First-principles data

compound & space group & system & method & remark & result & experiment \\
\hline
Br1 Lu1 O1 & Pmmn & - & rVV10 & - & V/N 22.9 Å3/atom & Br1 Lu1 O1 (P4/nmm): volume 19.73 Å³/atom (293 K, diffraction) \\
In1 O1 Te2 Y1 & P4/nmm & same cell size and shape as YInOSe2 & PBEsol & - & calculated band gap Eg 0.00 eV & - \\
S & P-1 & P = 1 GPa & HSE12 & - & calculated lowest direct bandgap 3.441 eV; median energy of optical transitions 6.999 eV & - \\
atokite (Pd3Sn) & - & - & PET-OMAD-S (machine-learned potential) & - & V/N 15.7 Å3/atom & volume 15.71 Å³/atom (diffraction) \\
tetragonal SrSnO3 & I4/mcm & - & HSE06 & - & V/N 13.2 Å3/atom & SrSnO3 (Pnma): volume 13.13 Å³/atom (diffraction) \\
Bi1 Ga1 Na1 & C2/m & strained +1.2% in shear between [100] and [010] & r²SCAN & doubtful: the cell may not be fully relaxed & shearing stress (τ) 0.018 GPa & - \\
VSTe & P2/m & - & rVV10 & - & magnetic moment per atom 0.22 μB per atom & - \\
AlNi & C2/m & +3% biaxial strain in the (001) plane & r²SCAN & - & V/N 13.1 Å3/atom & unstrained AlNi (Pm-3m): volume 11.96 Å³/atom (diffraction) \\
Cr5 Ni1 S8 & P2/m & - & HSE06 & doubtful & max. atomic spin moment ms 3.451 μB & - \\
Sc3NiGa3Ge2 & P-62m & - & LDA & - & formation enthalpy -0.77 eV per atom & - \\
Hf1 O6 Sn1 Sr2 & C2/m & - & MACE-MPA-0 (machine-learned potential) & - & incompressibility 150 GPa & - \\
Ag2 Na1 Rb1 Se2 & C2/m & - & HSE06 & - & calculated band gap Eg 2.76 eV & - \\
LiFeI4 & P2/m & spins ferromagnetic & HSE03 & - & calculated band gap Eg 0.69 eV & - \\
Re1 W8 & I4/mmm & - & PET-OMat-S (machine-learned potential) & - & Hill-averaged shear modulus GH 144.3 GPa; aggregate Young's modulus Y (VRH) 372.5 GPa; elastic stiffness coefficient c11 484.5 GPa; elastic stiffness coefficient c12 201.4 GPa; elastic stiffness coefficient c13 203.1 GPa; elastic stiffness coefficient c33 483.4 GPa & - \\
C6 I6 & P21/c & (001) in-plane biaxial strain of -2.25%, no out-of-plane cell relaxation & r2SCAN+D3(BJ)-ATM & - & effective mass of electrons 0.63 mₑ & - \\
AgTlO2 & R-3m & +1.2% biaxial strain in the (11-20) plane & LDA & - & V/N 16.0 Å3/atom & - \\
Ca4Ni4Si3Ge & R3 & on the lattice of Ca4Pt4Si3Ge & HSE06 & - & mean density of states in a window of roughly ±0.4 eV centred on EF 0.282 states/eV per atom & - \\
C3 Cr2 Ta2 & C2/m & - & HSE06 & - & formation enthalpy -0.18 eV per atom & - \\
C12H10CuN12 & P-1 & - & r2SCAN+D3(BJ) & - & magnetic moment per atom 0.03 μB per atom & - \\
Sc2In2SbTe3 & Imm2 & - & HSE06 & - & calculated band gap Eg 0.00 eV & - \\
Se1 V3 & I-42m & - & PBEsol+DMFT & - & maximum PM-phase persistent d-shell moment 0.318 μB; maximum equal-time d-shell moment 1.934 μB; QP mass enhancement 1.347 & - \\
S4 Se6 Ti5 & Cm & Cm ordering, 50% unlike pairs & SevenNet-l3i5 (machine-learned potential) & doubtful: it includes the strain energy of another functional's geometry & formation enthalpy -1.19 eV per atom & - \\
CrVZrN3 & P3m1 & +1.5% biaxial strain in the (0001) plane & PET-OMat-S (machine-learned potential) & - & V/N 10.0 Å3/atom & - \\
Mo1 Te8 W3 & Cc & - & optB88-vdW & doubtful: it includes the strain energy of another functional's geometry & formation enthalpy -0.09 eV per atom & - \\
Ge1 Pt6 Si2 & Fmmm & (001) plane strained biaxially by +1.6% & PET-OMAD-S (machine-learned potential) & - & E_strain 8.100 meV/atom; average in-plane stress (tensile positive) 5.226 GPa & - \\
Cs2PuCl6 & P-3m1 & - & PBEsol & - & calculated band gap Eg 0.35 eV & - \\
TbPtC2 & Amm2 & - & MS-B86bl & - & magnetic moment per atom 1.47 μB per atom & - \\
Fe1 Hf5 Mo4 & P4/mmm & - & r²SCAN & - & mean density of states in a window of roughly ±0.2 eV centred on EF 1.302 states/eV per atom & - \\
Co1 Cu5 Ni2 & C2/m & - & r²SCAN & - & density 9.173 g/cm^3; mean NN distance 2.475 Å; lattice parameter along the a axis 8.028 Å; lattice parameter b 3.535 Å; unit cell dimension c 6.997 Å; conventional unit-cell parameter β 115.7 ° & - \\
As1 In4 N2 Sb1 & P-4m2 & ε_[100] = +0.5%, uniaxial & PBEsol & - & calculated band gap Eg 0.00 eV & - \\
Cs2Mg2KTlTe4 & Cm & +3% shear strain between [100] and [010] & PBEsol & - & directionally averaged hole effective mass (harmonic mean) 0.673 mₑ; E_strain 1.368 meV/atom; shearing stress (τ) 0.361 GPa & - \\
Ge2 Ta1 & Pnma & - & optB86b-vdW & - & calculated band gap Eg 0.00 eV & Ge2 Ta1 (C40, P6222): band gap 0 eV (a metal, no gap) \\